First-principles data

| Crystal | Symmetry | measured | Method | Bulk modulus [GPa] |
|---|---|---|---|---|
| Mg13GeO12 | R-3m | - | r2SCAN | 148 |
| rhombohedral Y2ThSi12O4 | R-3m, #166 | - | r2SCAN | 109 |
| orthorhombic Au2TlSb | Pmc2_1, #26 | - | r2SCAN | 28 |
| tetragonal Sr2BiF2 | I4/mmm, #139 | - | r2SCAN+rVV10 | 49 |
| monoclinic Ti2SeS3 | C2/m, #12 | - | r2SCAN+rVV10 | 40 |
| Ca3MgAl6O13 | R3m | - | r2SCAN | 103 |
| SrCa2Sn3N6 | P-3m1 | - | r2SCAN+rVV10 | 156 |
| cubic PtAlSi | F-43m, #216 | - | r2SCAN | 166 |
| Mo2Si | P6222 | - | r2SCAN | 261 |
| orthorhombic TaW2B | Cmcm, #63 | - | PBEsol | 314 |
| tetragonal Sn2SbAs3 | I4/mmm, #139 | - | r2SCAN+rVV10 | 76 |
| YTe3 | Cmcm | - | r2SCAN | 36 |
| orthorhombic BOF | Pbca, #61 | - | r2SCAN | 35 |
| triclinic Sc7Ti4N12 | P-1, #2 | - | PBEsol | 212 |
| trigonal GaAlP2 | P3m1, #156 | - | r2SCAN | 89 |
| orthorhombic Cu24MgAl7S32 | Cmm2, #35 | - | r2SCAN | 87 |
| Fe5O8 | P43212 | - | r2SCAN+U | 147 |
| marcasite-type RuSb2 | Pnnm, #58 | - | r2SCAN+rVV10 | 131 |
| ThRu2B2 | Fddd | - | r2SCAN | 203 |
| hexagonal VPd3 | P6_3/mmc, #194 | VPd3 (I4/mmm): bulk modulus 180.3 GPa (ultrasonic sound velocities at 10 MHz) | r2SCAN | 186 |
| cubic CsRbHfMoN4 | P2_13, #198 | - | r2SCAN | 63 |
| monoclinic Nb2MoO8 | P2_1/c, #14 | - | r2SCAN+rVV10 | 101 |
| CsTlCu2O2 | P-4m2 | - | r2SCAN+U | 25 |
| 3R-GaSe | - | GaSe (P-6m2): bulk modulus 35.5 GPa (synchrotron X-ray diffraction in a diamond anvil cell) | r2SCAN+rVV10 | 32 |
| ZrTa4N6 | P6322 | - | r2SCAN | 293 |
| monoclinic BaLaThAu3Bi4 | Cc, #9 | - | r2SCAN | 64 |
| rhombohedral NiPtRh2O6 | R3, #146 | - | r2SCAN+U | 231 |
| Ca3Fe7Si6O24 | C2 | - | r2SCAN+U | 155 |
| orthorhombic NaSrMg | Imma, #74 | - | r2SCAN | 17 |
| triclinic MgNb6O16 | P1, #1 | - | r2SCAN | 167 |
| monoclinic KCaMoReO8 | P2/c, #13 | - | r2SCAN | 49 |
| triclinic MnTa2NbS6 | P-1, #2 | - | r2SCAN | 66 |